1. C12H10Cl2ZnN2O4 (P-1, triclinic): LDA computed smallest direct gap 2.400 eV
2. LuNi2Al3 (P6/mmm, hexagonal): PBE V/N 15.5 Å³ per atom
3. Ru6CoAu (Pm-3, cubic): LDA (remark: doubtful) magnetic moment per atom 0.00 μB per atom
4. V5InC2 (Immm, orthorhombic), on the lattice of V5AlC2: HSE06 density of electronic states g(E) within roughly 0.2 eV on either side of the Fermi level 0.305 states/eV per atom
5. W4N3 (Cmmm, orthorhombic): PBEsol density of electronic states g(E) within roughly 0.2 eV on either side of the Fermi level 0.393 states/eV per atom
6. CdIn4Se7 (C2/c, monoclinic), on the lattice of CdGa4Se7: GW (G₀W₀@r²SCAN) computed band gap 1.34 eV
7. ordered BCl0.5Br2.5 (Pm, monoclinic), at 2 GPa: HSE06+D3 longest B bond length in the first coordination shell 1.890 Å, volume change -21.55 %
8. Pb3MgS4 (P4/mmm, tetragonal), +1% biaxial strain in the (001) plane: r2SCAN effective mass of electrons 0.18 m_0
9. HfTiCr4 (Pmma), -3% uniaxial strain along [100]: HSE06 V/N 13.6 Å³ per atom
10. CGeSi (P-3m1, trigonal): PBEsol formation energy per atom 1.23 eV/atom
11. ordered Cu3Sn0.5Ge0.5 (P4/mmm, tetragonal): HISS (remark: without LO-TO splitting) ω_max(Γ) 206 cm^-1
12. Cd8S6TeSe (Pm): SevenNet-0 (machine-learned potential) VRH shear modulus G 12.29 GPa, Young's modulus E in the Hill approximation 33.87 GPa, Poisson's ratio (Voigt–Reuss–Hill average) 0.378, isotropic aggregate VP 3.588 km/s, transverse sound velocity vt of the polycrystalline aggregate 1.592 km/s, θD from the mean sound velocity 176.6 K
13. Hg2Zn5Se7 (I-4m2, tetragonal): SCAN+rVV10 (remark: doubtful: it includes the strain energy of another functional's geometry) formation energy per atom -0.58 eV/atom
14. Nd2AlNO3 (I4mm, tetragonal): MS-B86bl (remark: doubtful: the cell isn't fully relaxed) V/N 12.3 Å³ per atom; vs observed: volume 12.28 Å³/atom (diffraction)
15. HfSn3S4Se4 (Pm, monoclinic): vdW-DF-cx (remark: doubtful: it includes the strain energy of another functional's geometry) formation energy per atom -0.75 eV/atom
16. RbKZnTe (F-43m, cubic): AM05+U Poisson's ratio (Voigt–Reuss–Hill average) 0.245, isotropic aggregate VP 2.591 km/s, transverse sound velocity vt of the polycrystalline aggregate 1.506 km/s, θD from the mean sound velocity 149.0 K